First-principles data

When TiNbGe [P4/nmm, tetragonal] is calculated with DFT-r2SCAN (remark: doubtful), the Drude ħω_p (c-axis component) is 2.891 eV and the bulk resistivity × MFP, c direction is 25.72 10⁻¹⁶ Ω m².
When BaMgAu2Si2 [P-3m1] is calculated with DFT-r2SCAN (remark: doubtful), the Drude ħω_p (c-axis component) is 3.784 eV and the bulk resistivity × MFP, c direction is 19.46 10⁻¹⁶ Ω m².
When La2NiSi [R3m, rhombohedral] is calculated with DFT-r2SCAN (remark: doubtful), the Drude ħω_p (c-axis component) is 2.263 eV and the bulk resistivity × MFP, c direction is 34.35 10⁻¹⁶ Ω m².
We ran DFT-r2SCAN on CdTi [P-6m2, hexagonal] (on the lattice of MgTi) (remark: doubtful: two programs disagree under PBEsol) and found that its Drude ħω_p (c-axis component) is 0.779 eV and its bulk resistivity × MFP, c direction is 237.2 10⁻¹⁶ Ω m².
When BaYSb [P4/nmm, tetragonal] is calculated with DFT-PBEsol (remark: doubtful), the Drude ħω_p (c-axis component) is 1.539 eV.
When Sr2NiCuSb2 [P-6m2] is calculated with DFT-r2SCAN (remark: doubtful), the Drude ħω_p (c-axis component) is 0.547 eV and the bulk resistivity × MFP, c direction is 200.0 10⁻¹⁶ Ω m².
When WC-type NbN [P-6m2] is calculated with DFT-PBEsol (remark: doubtful), the Drude ħω_p (c-axis component) is 1.404 eV. Experimentally, NbN (Fm-3m) has a plasma energy of 8.89 eV (film, Drude-Lorentz fit to a published dielectric function).
We ran DFT-PBEsol on YTi2 [R-3m, rhombohedral] (remark: doubtful) and found that its Drude ħω_p (c-axis component) is 2.991 eV.
When Hf4VRu [P4/mmm] is calculated with DFT-PBEsol (remark: not the ground state), the Drude ħω_p (c-axis component) is 2.754 eV, the direction-averaged resistivity scaling figure of merit (ρ0λ) is 10.04 10⁻¹⁶ Ω m², the ab-plane ρ × λ is 7.820 10⁻¹⁶ Ω m², the bulk resistivity × MFP, c direction is 23.20 10⁻¹⁶ Ω m², the isotropic Poisson ratio (VRH) is 0.341 and the vL (polycrystal) is 3.814 km/s.
We ran DFT-r2SCAN on Sc2NiGa [P4/mmm] (remark: doubtful: two programs disagree under PBEsol) and found that its Drude ħω_p (c-axis component) is 3.363 eV and its bulk resistivity × MFP, c direction is 19.45 10⁻¹⁶ Ω m².
We ran DFT-PBEsol on ZrNbSe4 [I-4m2, tetragonal] (-0.5% uniaxial strain along [001]) (remark: doubtful) and found that its Drude ħω_p (c-axis component) is 2.413 eV.
When SrCaSi4 [P-3m1, trigonal] is calculated with DFT-r2SCAN (remark: doubtful), the Drude ħω_p (c-axis component) is 2.377 eV.
When Ta2C [R-3m] (on the lattice of Zr2C) is calculated with DFT-PBEsol (remark: doubtful), the Drude ħω_p (c-axis component) is 2.685 eV and the bulk resistivity × MFP, c direction is 18.14 10⁻¹⁶ Ω m².
When PtAuAg2 [P-6m2, hexagonal] is calculated with DFT-r2SCAN (remark: doubtful), the Drude ħω_p (c-axis component) is 6.227 eV.
We ran DFT-r2SCAN on BaCuSiGe2 [I4mm, tetragonal] (remark: doubtful) and found that its Drude ħω_p (c-axis component) is 2.265 eV and its bulk resistivity × MFP, c direction is 69.09 10⁻¹⁶ Ω m².
When SrAl2H2 [P-3m1, trigonal] is calculated with DFT-PBEsol (remark: doubtful), the Drude ħω_p (c-axis component) is 1.624 eV and the bulk resistivity × MFP, c direction is 101.1 10⁻¹⁶ Ω m².
When MgLaRhGe2 [I-4m2, tetragonal] is calculated with DFT-PBEsol (remark: doubtful), the Drude ħω_p (c-axis component) is 3.257 eV.
When HfTiNbPd [P4mm] is calculated with DFT-PBEsol (remark: doubtful), the Drude ħω_p (c-axis component) is 4.042 eV and the bulk resistivity × MFP, c direction is 14.93 10⁻¹⁶ Ω m².
We ran AM05 on SrLiO2 [P4/mmm, tetragonal] (on the lattice of SrAgO2) (remark: doubtful) and found that its Drude ħω_p (c-axis component) is 1.387 eV and its bulk resistivity × MFP, c direction is 35.69 10⁻¹⁶ Ω m².
We ran DFT-r2SCAN on La2Zn3 [P-3m1, trigonal] (remark: doubtful) and found that its Drude ħω_p (c-axis component) is 4.019 eV.
We ran DFT-PBEsol on LaCuSb [P-6m2] and found that its Drude ħω_p (c-axis component) is 2.956 eV, its direction-averaged resistivity scaling figure of merit (ρ0λ) is 17.05 10⁻¹⁶ Ω m², its ab-plane ρ × λ is 17.20 10⁻¹⁶ Ω m², its bulk resistivity × MFP, c direction is 16.75 10⁻¹⁶ Ω m², its isotropic Poisson ratio (VRH) is 0.237 and its vL (polycrystal) is 4.491 km/s.
We ran SOGGA on AgPt [P4/nmm, tetragonal] (on the lattice of RuPt) (remark: doubtful) and found that its Drude ħω_p (c-axis component) is 4.795 eV.
When SrLa3Zn2 [P4/mmm, tetragonal] is calculated with DFT-PBEsol (remark: doubtful), the Drude ħω_p (c-axis component) is 2.299 eV.
When BaMgAu2Zn2 [P-3m1, trigonal] (on the lattice of BaMgAu2Al2) is calculated with DFT-r2SCAN (remark: doubtful), the Drude ħω_p (c-axis component) is 1.859 eV and the bulk resistivity × MFP, c direction is 63.16 10⁻¹⁶ Ω m².
When In3N2As [I-4m2, tetragonal] is calculated with DFT-PBEsol (remark: doubtful), the Drude ħω_p (c-axis component) is 1.210 eV.
When Ta2CoAl3 [R-3m, rhombohedral] (at 5 GPa) is calculated with DFT-r2SCAN (remark: doubtful), the Drude ħω_p (c-axis component) is 3.673 eV.
When Rh2PtIn [I4/mmm, tetragonal] is calculated with DFT-r2SCAN (remark: doubtful), the Drude ħω_p (c-axis component) is 3.598 eV.
When NiRh2 [I4/mmm, tetragonal] (on the lattice of IrRh2) is calculated with DFT-r2SCAN, the Drude ħω_p (c-axis component) is 5.995 eV, the direction-averaged resistivity scaling figure of merit (ρ0λ) is 5.941 10⁻¹⁶ Ω m², the ab-plane ρ × λ is 5.238 10⁻¹⁶ Ω m² and the bulk resistivity × MFP, c direction is 8.117 10⁻¹⁶ Ω m².
When CaCd3Zn [I4mm, tetragonal] is calculated with DFT-PBEsol (remark: doubtful), the Drude ħω_p (c-axis component) is 6.982 eV.
We ran DFT-PBEsol on V2Ga [I4/mmm, tetragonal] (on the lattice of V2Al) (remark: doubtful) and found that its Drude ħω_p (c-axis component) is 1.950 eV.
When GaBNSb [P3m1, trigonal] (+3.6% biaxial strain in the (0001) plane) is calculated with DFT-PBEsol (remark: doubtful), the Drude ħω_p (c-axis component) is 1.807 eV and the bulk resistivity × MFP, c direction is 78.20 10⁻¹⁶ Ω m².
When SrSi2 [R-3m, rhombohedral] is calculated with DFT-r2SCAN (remark: doubtful), the Drude ħω_p (c-axis component) is 2.211 eV.